orthorhombic SrSn$_2$O$_5$ in Cmmm | DFT-r2SCAN | calculated smallest direct band-gap energy E$_g$,dir: 2.23 eV
Ga2TiO4Se in I4/mmm | r2SCAN+U+rVV10 | calculated smallest direct band-gap energy E$_g$,dir: 1.45 eV
NaBa2BrO6 in Fm-3m | DFT-HSE06 | calculated smallest direct band-gap energy E$_g$,dir: 2.78 eV
tetragonal KMn$_4$As$_3$ in P4/mmm | DFT-HSE06 | calculated smallest direct band-gap energy E$_g$,dir: 1.22 eV
orthorhombic KYGe in Pnma | DFT-HSE06 | calculated smallest direct band-gap energy E$_g$,dir: 1.46 eV | calculated energy gap including spin-orbit interaction: 1.46 eV
α-quartz SiO$_2$ in P3$_2$21 | DFT-HSE06 | calculated smallest direct band-gap energy E$_g$,dir: 8.09 eV; vs lab value: SiO2 (P42/mnm): optical gap = 8.75 eV (single crystal, 290 K, optical absorption threshold)
monoclinic RhF$_2$ in P2$_1$/c | DFT-HSE06 | calculated smallest direct band-gap energy E$_g$,dir: 2.65 eV
orthorhombic Zn$_2$TcO$_4$ in C222$_1$ | DFT-HSE06 | calculated smallest direct band-gap energy E$_g$,dir: 3.10 eV